Calculated properties

At the LDA level, tetragonal NbF4 in I4/mmm shows a DOS within ~0.2 eV of E_F of 0.661 states/eV per atom.

At the PET-OMat-S (machine-learned potential) level, tetragonal Mn4FePtNi4 in P4mm (remark: doubtful: it relaxed to a cell whose proportions differ from the given one's by over 8%) shows a bulk modulus B of 152 GPa.

According to WC, tetragonal GdAuOSe in P4/nmm has a calculated energy band gap of 0.3 eV.

At the PBEsol level, monoclinic Ba2Ca2Zn2AsPBi2 in Cm (external pressure of 6 GPa) (remark: doubtful: the gap is so narrow that the bands may be crossed or inverted) shows a calculated minimum direct band gap of 0.239 eV.

At the PBEsol level, tetragonal Fe2Co5Ni in I4/mmm (uniaxially strained by -3% along [001]) shows a mean transverse strain ε_trans of 1.271 %.

According to PET-OMat-S (machine-learned potential), tetragonal Fe3CoMnNi in P4mm (biaxially strained by -1.6% in the (001) plane) has a total energy per atom referenced to zero strain of 1.769 meV per atom and a mean in-plane normal stress in the tension-positive convention of -1.461 GPa.

According to MS2, cubic Zr4N in Pm-3m (remark: doubtful: it includes the strain energy of another functional's geometry) has a ΔE_f of -0.8 eV per atom.

At the AM05 level, trigonal PtRhNi in P3m1 shows a DOS within ~0.2 eV of E_F of 1.642 states/eV per atom, a spin polarization P close to the Fermi level of -28.32 % and a largest single-site spin moment (m_max) of 0.884 Bohr magnetons.

According to PBEsol+DMFT, rhombohedral MgTi3Fe4 in R-3m has a largest local d moment surviving at long times in the paramagnet of 0.555 Bohr magnetons, a largest instantaneous d-shell magnetic moment of 1.820 Bohr magnetons and a quasiparticle mass renormalization of 1.618.

At the HSE12s level, trigonal Hg3Zn3SSe5 in P3m1 (biaxially strained by +1.2% in the (0001) plane) shows a calculated minimum direct band gap of 0.689 eV.

According to MACE-MPA-0 (machine-learned potential), MoCo4Pt in F-43m (+1% biaxial strain in the (001) plane) has a total energy per atom referenced to zero strain of 2.571 meV per atom and a mean in-plane normal stress in the tension-positive convention of 3.337 GPa.

According to PET-MAD-S 1.6 (machine-learned potential), orthorhombic SnCd2STe2 in Imm2 has a cell volume per atom of 27 Å^3/atom.

According to HSE06, NiAgPd2In2 in P3m1 (on the lattice of NiAgCu2In2) has a DOS within ~0.2 eV of E_F of 0.318 states/eV per atom.

At the PBEsol level, tetragonal V2Rh3 in I4/mmm (same cell size and shape as V2Pd3) shows a DOS within ~0.2 eV of E_F of 1.323 states/eV per atom.

According to LDA, tetragonal Np2Pd2In in P4/mbm (remark: not the ground state) has a total magnetic moment per atom of 1.5 μB per atom.

At the HSE06 level, Cu2MnHfS4 in I-42m (+2% biaxial strain in the (010) plane) shows a total magnetic moment per atom of 0.0 μB per atom.

At the PBEsol level, Co5Al2 in R-3m shows a calculated energy band gap of 0.0 eV.

At the PET-OMat-S (machine-learned potential) level, Heusler Co2MnGa in Fm-3m (+2.4% biaxial strain in the (001) plane) shows a total energy per atom referenced to zero strain of 10.04 meV per atom and a mean in-plane normal stress in the tension-positive convention of 5.621 GPa.

At the rev-vdW-DF2 level, Ge2TeSe in P4/mmm shows an arithmetic mean of the Voigt and Reuss shear moduli of 42.73 GPa, a Hill Young's modulus E_H of 101.4 GPa, a second-order elastic constant C11 of 110.0 GPa, a second-order elastic constant C12 of 53.31 GPa, a second-order elastic constant C13 of -0.31 GPa and a second-order elastic constant C33 of 159.7 GPa.

At the HSE06 level, monoclinic Ca4SbBr5 in C2/m shows a cell volume per atom of 34 Å^3/atom.

At the HSE12s level, EuPtAl2 in R-3m shows a DOS within ~0.2 eV of E_F of 0.406 states/eV per atom, a spin polarization P close to the Fermi level of 45.61 %, a largest single-site spin moment (m_max) of 7.165 Bohr magnetons and a ΔE relative to Cmcm of 64.16 meV per atom.

According to HSE06, orthorhombic InSb in Cmcm (external pressure of 1 GPa) has a calculated energy band gap of 0.0 eV. Experiment gives InSb (zinc blende, F-43m) at ambient pressure a band gap of 0.24 eV.

According to PET-MAD-S 1.6 (machine-learned potential), Cd3AlGa2Bi3Te3 in Cc has a ΔE_f of -0.3 eV per atom.

According to PBEsol, orthorhombic Sn3WN6 in Cmc2_1 has a calculated energy band gap of 0.6 eV.